First-principles data

HSE06 hybrid DFT predicts that tetragonal PbTiO3 (P4mm) has a theoretical bandgap energy of 3.21 eV.
r²SCAN+rVV10 gives LuOI (No. 130) an atomic volume of 23.9 Å³ per atom. Measurements on LuOI (P4/nmm) find a volume of 22.80 Å³/atom (293 K, diffraction).
r2SCAN meta-GGA predicts that Li4CaAs2 (No. 194) (temperature: 600, doping: 20) has a Fermi surface complexity factor at 600 K for an electron concentration of 10²⁰ cm⁻³ of 3.9, an n-type PF_best/PF_worst at 600 K and the optimal doping for the best axis of 2.2, a p-type Fermi surface complexity factor N_v*K* at 10²⁰ cm⁻³ and 600 K of 0.9 and a thermoelectric power factor (PF) anisotropy ratio, best/worst axis, with hole doping optimised for the best axis (T = 600 K) of 2.1.
r²SCAN+U gives Rh2MoO6 (No. 136) a K_0 of 261 GPa.
HSE06 hybrid DFT gives KSnGeH (No. 156) an atomic volume of 25.6 Å³ per atom.
r2SCAN meta-GGA predicts that Sr2AgAs2H (No. 156) has a formation energy of -0.85 eV atom⁻¹.
r²SCAN, from the Fermi surface predicts that Nb2SnC MAX phase has an average Drude plasma frequency of 5.42 eV.
r2SCAN meta-GGA gives NaCa3SbO6 (R-3c) a net magnetization of 0.00 Bohr magnetons per atom.
r2SCAN meta-GGA predicts that Ca2NiRhH6 (No. 225) has an atomic volume of 9.1 Å³ per atom.
r²SCAN+rVV10 predicts that ZrMo2O8 (No. 12) has a theoretical bandgap energy of 3.31 eV.
r²SCAN+rVV10, for the best-conducting or the mean polarisation predicts that BaSrPt2P2 (No. 164) has a lowest plasmon resonance energy (max-conductivity or avg. polarization) of 3.23 eV.
r2SCAN meta-GGA gives zinc-blende GaSb (No. 216) a static dielectric constant ε_0 of 16.8. In the lab, it shows a static permittivity of 15.7 (cubic).
r2SCAN meta-GGA predicts that klockmannite CuSe (P63/mmc) has an atomic volume of 19.9 Å³ per atom. As measured, it has a volume of 19.31 Å³/atom (diffraction).
r²SCAN+rVV10, from the Fermi surface gives Zr2P3S (No. 99) an average Drude plasma frequency of 4.94 eV.
r²SCAN, from the optical spectrum predicts that Sc3TaC2 (No. 166) has a Drude plasma frequency of 3.19 eV.
r2SCAN meta-GGA gives NaSr4 (No. 194) a phonon-limited resistivity at 300 K along the most conductive direction (r2SCAN) of 14.82 μΩ cm, a maximum-to-minimum directional resistivity ratio from the r²SCAN functional of 1.44, a phonon-limited resistivity at 77 K from the Ziman formula (r2SCAN) of 4.26 μΩ cm, a temperature coefficient of the phonon-limited resistivity at 300 K in r2SCAN of 0.34 % per K, a τ_Drude (300 K, r2SCAN) of 33.5 fs and a plasma energy ħω_p (r2SCAN) of 2.81 eV.
r2SCAN meta-GGA predicts that BeAs (Cmcm) has a formation energy of -0.19 eV atom⁻¹.
r²SCAN+rVV10 gives InTe (No. 12) a net magnetization of 0.00 Bohr magnetons per atom.
r2SCAN meta-GGA gives cubic Na3SbSe4 an atomic volume of 26.3 Å³ per atom. When Na3SbSe4 (I-43m) is measured, the volume is 26.38 Å³/atom (diffraction).
DFT (PBEsol) predicts that Sn3TaS8 (No. 164) has a ρ of 4.79 g/cm3 and a total DOS at the Fermi energy of 0.34 per eV per atom.
r2SCAN meta-GGA gives TlCu3O2 (No. 164) a DOS effective mass of electrons m_de of 1.322 m_0, a lightest principal electron mass of 0.545 m_0, a heaviest principal electron mass of 0.775 m_0, an energy of the next band above the CBM at the same k-point, relative to the CBM of 1.73 eV, a m*_DOS,h of 2.61 m_0 and an effective hole mass m_h* along the direction of smallest mass of 0.939 m_0.
r²SCAN+rVV10 gives HgSn2S5 (No. 11) a ρ of 5.47 g/cm3, a signed distance to the hull of all other phases (positive above) of 115 meV/atom and a cohesive energy per atom of 3.22 eV atom⁻¹.
HSE06 hybrid DFT predicts that příbramite (CuSbSe2) has a theoretical bandgap energy of 1.21 eV. In the lab, it shows an optical gap of 1.05 eV (orthorhombic, single crystal, solvothermally grown).
r²SCAN+rVV10 gives Y3Tl5 (No. 63) a net magnetization of 0.00 Bohr magnetons per atom.